Computed values

- InMn3Cs2F12 (R-3m): r2SCAN+U volume 17 Å³ per atom
- Zr2CeF11 (Ibam): r2SCAN+U volume 16 Å³ per atom
- HgRuBr6 (C2/m): r2SCAN+rVV10 volume 29 Å³ per atom
- ordered Cs0.5K0.5C2N3 (C2/c): r2SCAN meta-GGA volume 19 Å³ per atom
- Sn5Na2Br12 (C2/m): r2SCAN+rVV10 volume 34 Å³ per atom
- Au2IrLa8C (P-1): r2SCAN meta-GGA volume 31 Å³ per atom
- Sc3MgY3S8 (R-3m): r2SCAN meta-GGA volume 20 Å³ per atom
- V2MnGa2 (C2/m): r2SCAN meta-GGA volume 14 Å³ per atom
- ZnCo2Mo (Fm-3m): r2SCAN meta-GGA volume 12 Å³ per atom
- AgPd8Ni2 (C2/m): r2SCAN meta-GGA volume 15 Å³ per atom
- RhNaRb2H6 (P-3m1): r2SCAN meta-GGA volume 18 Å³ per atom
- BiK3S3 (P213): r2SCAN+rVV10 volume 29 Å³ per atom; vs measured: volume = 30.13 Å³/atom (298 K, diffraction)
- Mn2SrAsP (I4mm): r2SCAN meta-GGA volume 21 Å³ per atom
- NbCo5Ga4 (P4/mmm): r2SCAN meta-GGA volume 12 Å³ per atom
- NiCuZnGa (F-43m): r2SCAN meta-GGA volume 12 Å³ per atom
- ZnMn2 (I4/mmm): r2SCAN meta-GGA volume 14 Å³ per atom
- Ni3MgSi6 (R-3m): r2SCAN meta-GGA volume 14 Å³ per atom
- Sr4CaMg5 (P4/mmm): r2SCAN meta-GGA volume 36 Å³ per atom
- CrPb2Tl3Se6 (C2/m): r2SCAN+rVV10 volume 27 Å³ per atom
- Ca2PtCu3Ge4 (P-4m2): r2SCAN meta-GGA volume 18 Å³ per atom
- In3MgCa3 (C2/m): r2SCAN meta-GGA volume 30 Å³ per atom
- Ir4Mg3Ge4 (Immm): r2SCAN meta-GGA volume 16 Å³ per atom
- Ga3PdMg3 (C2/m): r2SCAN meta-GGA volume 18 Å³ per atom
- Ba3Sr3Ca2 (Pmmm): r2SCAN meta-GGA volume 56 Å³ per atom
- Bi4CrS7 (C2/m): r2SCAN meta-GGA volume 25 Å³ per atom
- MgTlF3 fluoroperovskite: r2SCAN meta-GGA volume 14 Å³ per atom
- Ac3CeK4O8 (R-3m): r2SCAN+U volume 20 Å³ per atom
- Ga3NiCaGe (I4mm): r2SCAN meta-GGA volume 18 Å³ per atom
- Cr2MnKO8 (P-1): r2SCAN+U volume 15 Å³ per atom
- TlKS3 (Cmc21): r2SCAN+rVV10 volume 26 Å³ per atom
- ZnPtPd14 (Amm2): r2SCAN meta-GGA volume 15 Å³ per atom
- DyNaFr2Br6 (Fm-3m): r2SCAN+rVV10 volume 36 Å³ per atom